Ge3Si [P63mc], (10-10) surface, 10.4 Å film, hydrogen-capped / DFT (LDA) / electron affinity (EA) 3.87 eV
SrI2 (strontium iodide) [Pnma], (0 0 1) slab, 4.3 Å thick film / DFT (PBE) / electron affinity (EA) 2.86 eV
MoPt, thin film exposing the (100) face, ~11 Å thick ({0001} of the parent hexagonal lattice), outermost Mo replaced by Ti / DFT (PBE) / average DOS within approximately ±0.2 eV of the Fermi level 1.068 states/eV per atom
1T'-tantalum ditelluride / DFT (PBE) / theoretical Eg 0.00 eV; vs lab value: band gap 0 eV (metallic, no gap)